Within PBEsol, MgCd2ZnSe4 (space group P3m1) is found to have a formation energy of -0.73 eV per atom. Within PBE, ordered In0.5Al0.5N (space group No. 156) is found to have a crystallographic density D_x of 5.314 g/cm^3, an average nearest-neighbor distance ⟨d_NN⟩ of 1.986 Å, a lattice parameter along the a axis of 3.344 Å, a c-axis length of 10.96 Å and a mean In-site bond distance (CN = 4) of 2.133 Å. V3Cr3Ga2 (space group No. 25) was studied in PBE, where its longest center-to-vertex distance in the Cr coordination polyhedron equals 2.893 Å. Pt4Pd (space group No. 166) was studied in rev-vdW-DF2, where its electronic DOS in a window of about ±0.2 eV centered on the Fermi energy equals 1.872 states/eV per atom. NiFe (space group No. 59) was studied in r2SCAN, where its theoretical E_gap equals 0.00 eV. Within PBEsol, RuSTe (space group Cm) (+2% biaxial strain in the (001) plane) is found to have a longest center-to-vertex distance in the Te coordination polyhedron of 2.871 Å and an out-of-plane strain ε_⊥ for the (001) orientation of -1.975 %. Within r2SCAN, Hf3Zr3N4O6 (space group Cm) (+2.25% shear strain between [001] and [100]) is found to have an average nearest-neighbor distance ⟨d_NN⟩ of 2.078 Å, a distance from hafnium to the closest atom in its first coordination shell of 2.065 Å and a longest center-to-vertex distance in the Hf coordination polyhedron of 2.297 Å. ordered ZnSn0.5Ge0.5O3 (space group No. 146) (under 4 GPa) was studied in PBEsol, where its volume equals 10.4 Å3/atom. A 2D slab of Sc2SeTe2 was studied in PBEsol, where its average nearest-neighbor distance ⟨d_NN⟩ equals 2.765 Å, its geometric thickness (center to center of the outermost atoms) equals 6.653 Å, its lattice parameter along the a axis equals 4.003 Å and its mean Sc-site bond distance (CN = 6) equals 2.858 Å. Within rVV10, CrSe2 (space group P-3m1) is found to have a net spin moment of 0.74 μB/atom. Within HSE06, SrSc2ZrO6 (space group R32) is found to have a theoretical E_gap of 4.65 eV. CdPbPF (space group No. 187) was studied in LAK, where its electronic DOS in a window of about ±0.2 eV centered on the Fermi energy equals 0.202 states/eV per atom and its average Fermi velocity equals 6.663 10⁵ m/s. Within PET-MAD-S 1.6 (machine-learned potential), Si (space group No. 166) (under 10 GPa) is found to have a H − H(Pm-3m) of -2.35 meV/atom. Within r2SCAN, GaAlP2 (space group P-4m2) is found to have a formation energy of -0.63 eV per atom. Within LDA, a sheet of NiO (on the lattice of SnO) is found to have an E_vac − E_F of 5.35 eV. SbNbTe4 (space group No. 187) was studied in PBE+D3(BJ), where its formation energy equals -0.16 eV per atom. KGaSiO4 (space group No. 173) was studied in r2SCAN, where its hole effective mass (harmonic mean over directions) equals 2.561 m0. Within PBEsol, RbSO2F (space group No. 11) (biaxially strained by +2% in the (001) plane) is found to have an elastic strain energy of 1.240 meV/atom and a mean in-plane stress σ_∥ (positive = tensile) of 0.776 GPa. MoAl2 (space group I4/mmm) was studied in vdW-DF-C09, where its electronic DOS in a window of about ±0.2 eV centered on the Fermi energy equals 0.940 states/eV per atom and its average Fermi velocity equals 3.018 10⁵ m/s. TaW4Mo3 (space group No. 65) was studied in PET-MAD-S 1.6 (machine-learned potential), where its volume equals 16.1 Å3/atom. WSiC2 (space group No. 186) was studied in AM05, where its volume equals 11.6 Å3/atom. Within CHGNet 0.3.0 (machine-learned potential), HfGeO4 (space group No. 115) (under 3 GPa) is found to have a volume of 10.8 Å3/atom. In experiments on HfGeO4 (I41/a) at ambient pressure, the volume is 10.34 Å³/atom (diffraction). Within PBE, LaLuAl2O6 (space group No. 121) (biaxially strained by -0.75% in the (001) plane) is found to have a lattice parameter along the a axis of 5.253 Å, a c-axis length of 7.606 Å, a crystallographic density D_x of 7.339 g/cm^3, an average nearest-neighbor distance ⟨d_NN⟩ of 2.001 Å, a distance from aluminum to the closest atom in its first coordination shell of 1.901 Å and a longest center-to-vertex distance in the Al coordination polyhedron of 1.908 Å. Within LDA, ordered Sr0.5Ca0.5ZrO3 (space group No. 121) is found to have a m_e* of 0.91 m0.